First-principles data

r2SCAN+rVV10 gives orthorhombic YFrSiS₄ (P2₁2₁2₁) a mean atomic volume of 27.0 Å3/atom.
r²SCAN predicts that TiCr2Pt9 (P4/mmm) has a total magnetic moment per atom of 0.50 μ_B/atom.
r2SCAN+U gives monoclinic MnCaSr₂O₆ (Pm) a strontium 4d density of states at the Fermi energy per eV per strontium atom of 0.058, a calcium 3d density of states at the Fermi energy per eV per calcium atom of 0.039, a manganese 3d density of states at the Fermi energy per eV per manganese atom of 0.29 and an oxygen 2p density of states at the Fermi energy per eV per oxygen atom of 0.63.
r2SCAN + SOC predicts that Cs3Mo2Cl9 (P63/mmc) has a m_orb(Mo) for M ∥ c of -0.054 Bohr magnetons and a μ_orb of Mo (spins ∥ [120]) of -0.050 Bohr magnetons.
HSE06 predicts that LiAgPd2F6 (R3) has a calculated VBM–CBM gap of 3.65 eV.
r²SCAN predicts that monoclinic Sc₆P₂Se₃S (C2/m) has a Sc 3d orbital occupancy per atom of 1.9, a centroid of the occupied Sc 3d PDOS (E_F = 0) of -3.35 eV, a P 3p orbital occupancy per atom of 4.1, a centroid of the occupied P 3p PDOS (E_F = 0) of -3.71 eV, a Se 4p orbital occupancy per atom of 4.8 and a centroid of the occupied Se 4p PDOS (E_F = 0) of -4.74 eV.
r2SCAN+rVV10 predicts that triclinic C₁₃H₅Cl₄N₂S (P1̄) has an elastic constant C44 of 7.7 GPa, an elastic constant C55 of 3.0 GPa, an elastic constant C66 of 1.7 GPa, an elastic constant C14 of 0.0 GPa, an elastic constant C15 of 0.1 GPa and an elastic constant C16 of 0.6 GPa.
r2SCAN+rVV10 gives orthorhombic C₄H₄CuN₃O₃ (Pnma) a mean atomic volume of 10.0 Å3/atom. In the lab, C4H4CuN3O3 (Pnma) shows a volume of 10.56 Å³/atom (293 K, diffraction).
r2SCAN + SOC gives monoclinic ZrAg₂Rb₂Se₂S₂ (C2) a magnitude of the valence-band spin splitting of 19 meV and a SOC-induced conduction-band spin splitting of 0.00 meV.
r²SCAN predicts that orthorhombic Rh₅Fe₂Ge (Pbam) has an average Fe Bader charge of 0.78 e, an average Rh Bader charge of -0.41 e and an average Ge Bader charge of 0.47 e.
r²SCAN gives orthorhombic Rh₂Ca₂Li (Immm) a shortest Rh–Rh bond length of 2.56 Å, a closest Li–Rh contact distance of 2.59 Å and a closest Ca–Rh contact distance of 3.02 Å.
r²SCAN gives Y3Pt4Si2 (C2/m) an absorption cross section per unit volume of a small sphere in water from 400 to 700 nm of 21 μm²/μm³ and an absorption cross section per unit volume of a small sphere in water from 700 to 1350 nm of 5.4 μm²/μm³.